Computed values

Experiment gives TlBr (Pm-3m) a zone-centre TO phonon of 43 cm⁻¹ (table mostly at 300 K). Within PET-MAD, harmonic, on a structure that the potential relaxed and DFT didn't, B2 thallium monobromide (remark: without LO-TO splitting) is found to have a highest Γ-point phonon frequency of 31 cm-1.
Experiment gives CuLaO2 (R-3m) a highest zone-centre phonon of 652 cm⁻¹ (3-layer polytype, powder, Raman). Within vdW-DF2, delafossite CuLaO₂ [R3̄m] (remark: without LO-TO splitting) is found to have a highest Γ-point phonon frequency of 592 cm-1.
Within PBE+D3, platinum(IV) selenide [P3̄m1] (remark: without LO-TO splitting) is found to have a highest Γ-point phonon frequency of 217 cm-1.
Within PET-MAD, harmonic, on a structure that the potential relaxed and DFT didn't, Cu2SnS3 [Cc] (remark: without LO-TO splitting) is found to have a highest Γ-point phonon frequency of 350 cm-1.
Measurements on PbSe (Fm-3m) find a zone-centre TO phonon of 5.5 meV (rock-salt). Within PET-OMat, harmonic, on a structure that the potential relaxed and DFT didn't, rock-salt PbSe [Fm-3m] (remark: without LO-TO splitting) is found to have a highest Γ-point phonon frequency of 27 cm-1.
Within r2SCAN+rVV10, harmonic, wurtzite CdSe [P63mc] (remark: without LO-TO splitting) is found to have a highest Γ-point phonon frequency of 188 cm-1.
When Mg (P63/mmc) is measured, the highest zone-centre phonon is 7.23 THz, or 241 cm⁻¹ (hcp, 290 K, Γ3+ mode, from force-constant fit to measured phonon data). Within r2SCAN0, hcp elemental magnesium (remark: without LO-TO splitting) is found to have a highest Γ-point phonon frequency of 267 cm-1.
CoLi₃MnNiO₆ [C2] was studied in PBEsol, harmonic, on the crystal relaxed again in that (remark: without LO-TO splitting), where its highest Γ-point phonon frequency equals 579 cm-1.
Measurements on NaBr (Fm-3m) find a highest zone-centre phonon of 135 cm⁻¹ (film, far-infrared transmission). rock salt sodium bromide [Fm3̄m] was studied in SCAN (remark: without LO-TO splitting), where its highest Γ-point phonon frequency equals 146 cm-1.
Within r2SCAN, harmonic, perovskite KCuF3 [I4/mcm] (remark: without LO-TO splitting) is found to have a highest Γ-point phonon frequency of 496 cm-1.
As measured, CaF2 (Fm-3m) has a highest zone-centre phonon of 323 cm⁻¹ (fluorite, single crystal, 300 K, Raman spectroscopy). fluorite calcium difluoride was studied in HSE06+D3 (remark: without LO-TO splitting), where its highest Γ-point phonon frequency equals 332 cm-1.
In experiments on TiO2 (I41/amd), the highest zone-centre phonon is 639 cm⁻¹ (anatase, powder, Raman). Within PBE+D3, anatase titanium(IV) oxide [I4₁/amd] (remark: without LO-TO splitting) is found to have a highest Γ-point phonon frequency of 612 cm-1.